DFT results

According to MACE-MPA-0 (machine-learned potential), In2Hf2O7 in C2/m has a volume per atom of 15.6 Å^3/atom. According to r²SCAN+D3(BJ), P2S3 in P21/c has a volume per atom of 22.5 Å^3/atom. At the r²SCAN+D3(BJ)-ATM level, chalcopyrite copper indium ditelluride shows a volume per atom of 29.9 Å^3/atom. When CuInTe2 (I-42d) is measured, the volume is 29.33 Å³/atom (diffraction). According to PET-OMat-S (machine-learned potential), Ir₃Co₄ in R3m (uniaxially strained by -2% along [11̄00]) has a volume per atom of 12.6 Å^3/atom. At the DFT-LDA level, CaCrNiAs2 in I-4m2 (spins parallel) (remark: doubtful) shows a volume per atom of 16.4 Å^3/atom. According to DFT-LDA, IrAgNi₂Al₄ in R3̄m has a volume per atom of 12.8 Å^3/atom. At the r²SCAN level, RhBiSe in P2₁3 (under 1.5 GPa pressure) shows a volume per atom of 21.0 Å^3/atom. According to r²SCAN+rVV10, PbB2O3F2 in P31m has a volume per atom of 10.2 Å^3/atom.